Computed values

With PBEsol, we obtain for the lead zirconium titanium oxide Pb<sub>2</sub>ZrTiO<sub>6</sub> [#99] (biaxially strained by -1% in the (001) plane) a direction-averaged hole mass m<sub>h</sub> (harmonic mean) of 0.497 m_0, a strain energy per atom of 1.384 meV per atom and an average in-plane stress (σ<sub>xx</sub> + σ<sub>yy</sub>)/2 (tensile > 0) of -1.533 GPa.

Calculations on the aluminum antimonide AlSb (under uniaxial strain of -3% in the [001] direction) with GW (G0W0@PBE) yield a theoretical minimum direct band gap of 2.278 eV. As measured, unstrained AlSb (F-43m) has a smallest direct gap of 2.27 eV (300 K).

Calculations on GaAlP2 [P3m1] with MACE-MPA-0 (machine-learned potential) yield an atomic volume of 20.9 Å³ per atom.

With GFN1-xTB (tight binding), we obtain for CSi3 [R3m] (remark: without LO-TO splitting) a top zone-centre optical mode of 636 cm-1.

Calculations on the indium aluminum gallium phosphide In<sub>3</sub>AlGa<sub>2</sub>P<sub>6</sub> [#157] (biaxially strained by +2% in the (0001) plane) with GW (G0W0@PBE) yield a theoretical band gap of 1.52 eV.

With r2SCAN, we obtain for the niobium tungsten molybdenum silicide NbWMoSi<sub>6</sub> [#42] ((001) in-plane biaxial strain of +2.4%, no out-of-plane cell relaxation) a nearest-neighbor distance averaged over all atoms of 2.633 Å, a minimum first-shell coordination distance d<sub>min</sub> of Nb of 2.658 Å and a largest Nb–ligand distance in the first coordination shell of 2.720 Å.

Calculations on PbSi<sub>5</sub>C<sub>2</sub>Ge<sub>4</sub> [#6] with optB88-vdW (remark: doubtful: it relaxed to a cell whose proportions differ from the given one's by over 8%) yield an atomic volume of 19.8 Å³ per atom.

Calculations on the zirconium aluminum nitride Zr<sub>2</sub>AlN [#194] (biaxially strained by -1% in the (0001) plane) with PET-MAD-S 1.6 (machine-learned potential) yield a strain energy per atom of 3.000 meV per atom and an average in-plane stress (σ<sub>xx</sub> + σ<sub>yy</sub>)/2 (tensile > 0) of -2.958 GPa.

With PBE+D3(BJ), we obtain for the mercury indium oxide HgInO<sub>2</sub> [#99] (using the AuInO<sub>2</sub> cell parameters) a nearest-neighbor distance averaged over all atoms of 2.202 Å and a ⟨d⟩ from the Hg site to its 4 NNs of 2.364 Å.

With MACE-MPA-0 (machine-learned potential), we obtain for ZrTeO<sub>5</sub> [#38] an atomic volume of 15.1 Å³ per atom.

Calculations on InP3O9 [Cc] (+0.8% biaxial strain in the (001) plane) with PBE yield an atomic volume of 14.1 Å³ per atom. Experimentally, unstrained InP3O9 (Cc) has a volume of 13.12 Å³/atom (diffraction).

Calculations on Pb2ZrHfO6 [P4/mmm] with r2SCAN (remark: doubtful) yield a CBM effective mass of 0.29 m_0.